Simulation summary

Formula; Symmetry; Case; Theory; Remark; Result; experiment
ordered InAl0.5Ga0.5S3; R3; -; MACE-MPA-0 (machine-learned potential); -; E_form -0.61 eV/atom; -
WV3SeTe7; Pm; +1% biaxial strain in the (001) plane, other dimensions held; rev-vdW-DF2; -; "electronic density of states near the Fermi level (within about 0.4 eV) 0.677 states/eV per atom; strain energy 2.179 meV/atom; mean biaxial stress (tension positive) 1.426 GPa"; -
ordered CuIn0.75Al0.25O2; P2/m; [001] axis strained by +1%, remaining dimensions unchanged; DFT (r2SCAN); -; "⟨d_NN⟩ 1.919 Å; smallest first-neighbour distance of copper 1.852 Å; distance from copper to the furthest atom in its first coordination sphere 1.862 Å"; -
ordered Mg0.5Zn0.5O; P-3m1; uniaxial strain ∥ [11-20]: -2.4%; DFT (r2SCAN); -; cell volume per atom 9.4 A^3/atom; -
HfVO4; R-3m; -; DFT (LDA); -; total magnetic moment per atom 0.17 Bohr magnetons per atom; -
Pt2ReGa; Fm-3m; at the lattice parameters of Pt2MnGa; DFT-PBEsol; -; total magnetic moment per atom 0.00 Bohr magnetons per atom; -
Sn2NbMo2S10; P-3m1; -; DFT (LDA); doubtful: it includes the strain energy of another functional's geometry; E_form -0.73 eV/atom; -
AlCo; C2/m; -; DFT-PBE; -; total magnetic moment per atom 0.22 Bohr magnetons per atom; -
titanium monoxide; P63/mmc; -; DFT (LDA); -; "mass density 5.793 g/cc; ⟨d_NN⟩ 2.105 Å; lattice constant a 2.798 Å; c 5.400 Å; shortest Ti–X distance (X any atom) 2.105 Å"; TiO (NaCl type, Fm-3m): density 4.93 g/cm³ (vacancies on both sublattices)
MnFe2Ni3; Pmmm; -; MACE-MPA-0 (machine-learned potential); -; cell volume per atom 11.5 A^3/atom; -
ZrMoPt4Si6; Pm; -; WC; -; computed electronic band gap 0.00 eV; -
LaScAl2O6; I-42m; -; MACE-MPA-0+D3(BJ) (machine-learned potential); -; cell volume per atom 10.2 A^3/atom; -
hcp Zn; P63/mmc; at 5 GPa; DFT (r2SCAN); -; cell volume per atom 13.8 A^3/atom; Zn (P63/mmc) at ambient pressure: volume 15.21 Å³/atom (diffraction)
GeSi11; C2; -; GFN1-xTB (tight binding); without LO-TO splitting; ω_max(Γ) 441 cm^-1; -
marcasite-type ruthenium diarsenide; -; -; DFT-PBE; -; cell volume per atom 17.2 A^3/atom; volume 16.61 Å³/atom (diffraction)
γ-silver iodide; -; initial symmetry I-4m2; PBE+D3(BJ); -; average high-frequency dielectric constant 5.272; electronic permittivity 4.9 (zincblende)